Simulation summary

* hexagonal CdS: HSE06@PBE calculated electronic band gap 2.0 eV; vs lab value: band gap 2.42 eV (bulk)
* wurtzite CdTe: PBE+D3 calculated electronic band gap 0.7 eV; vs lab value: CdTe (P63mc): band gap 1.47 eV (film, UV-Vis absorption)
* α-ClCs (110) surface (No. 221), t_film = 8.6 Å: revPBE calculated electronic band gap 4.3 eV; vs lab value: bulk ClCs (Pm-3m): band gap 8.0 eV
* orthorhombic Te5Zr (No. 63): r2SCAN+D3(BJ) calculated electronic band gap 0.0 eV; vs lab value: band gap 0.04 eV (255 K, ARPES)
* PdCoOSe (R3m), (11-20) surface, 4.8 Å film: PBE calculated electronic band gap 0.0 eV
* HgZn7Se7S (Pm): HSE06@PBE calculated electronic band gap 1.5 eV
* rhombohedral F6PdPt (No. 148): r²SCAN calculated electronic band gap 0.0 eV
* hexagonal AlB2 (10-11) surface (No. 191), t_film = 12.2 Å: PBE calculated electronic band gap 0.0 eV
* β-GaS (No. 194), sheet, N = 2 layers: PBE0@PBE calculated electronic band gap 3.5 eV; vs lab value: GaS (2H hexagonal, P63/mmc): band gap 2.7 eV (few layers, 5 layers, spectroscopic imaging ellipsometry)
* trigonal ordered Cd0.5Zn0.5Te (No. 156): PBE0@PBE calculated electronic band gap 2.1 eV
* rhombohedral Co2NbSb2Sc (11-20) surface (No. 160), t_film = 8.3 Å: PBE (remark: doubtful: the gap is so narrow that the bands may be crossed or inverted) calculated electronic band gap 0.1 eV
* monoclinic Ge2N4Sn (No. 11): HSE06+D3(BJ)-ATM calculated electronic band gap 2.6 eV